* tantalum phosphide(1 1 0) surface in I4$_1$md, 5.9 Å film: PBEsol work function 4.0 eV
* MoReS$_4$ in Pmmn, 2D form, 1 layer: PBE work function 4.5 eV
* ordered PtGe$_{0.5}$Si$_{0.5}$, (100) surface slab, about 8 Å thick ({110} on the underlying tetragonal axes), with Sn for the outermost Ge: PW91 work function 4.3 eV
* CaB6 in Pm-3m, (110) surface, 5.9 Å film: PBE (remark: doubtful) work function 5.0 eV; vs measured: CaB6 (Pm-3m): work function 2.86 eV (Richardson constant 2.6 A/cm2K2)
* RuCoSi$_2$, (100) surface slab, about 9 Å thick, with Ir for the outermost Ru: PBE work function 4.7 eV
* FeNiB2, (010) film, about 9 Å thick (on the ordered crystal's own axes), with Mn for the outermost Fe: LDA work function 5.2 eV
* LaIrP(1 1 0) surface in I4$_1$md, 5.8 Å film: r²SCAN work function 3.1 eV
* FeB-type TiSi in Pnma, (100) surface, 12.9 Å film: vdW-DF-C09 work function 2.8 eV
* Hf$_2$SSe$_2$Te in Cm, 2D form, 2 layers: LDA work function 5.2 eV
* SrPtIn$_2$(0 0 1) surface in Cmcm, 3.9 Å film: WC work function 3.4 eV
* MnP-type platinum silicide(0 0 1) surface, 8.9 Å film: PBEsol work function 4.8 eV; vs measured: PtSi (Pnma): work function 5.4 eV (300 K)
* cubic titanium carbide(0 0 1) surface, 6.4 Å film: PBEsol (remark: doubtful) work function 4.5 eV; vs measured: work function 3.8 eV ((001) face, experiment quoted from Oshima et al.)
* B2 HfRu(1 1 0) surface, 4.5 Å film: PBE work function 4.2 eV
* tungsten phosphide, (100) surface slab, about 8 Å thick: RPBE work function 4.8 eV
* CdI2-type platinum diselenide, 2D form, 4 layers: PBE work function 4.8 eV
* AgCoNiAl$_3$(11$\bar{2}$0) surface in P3m1, 6.3 Å film: PBE work function 4.7 eV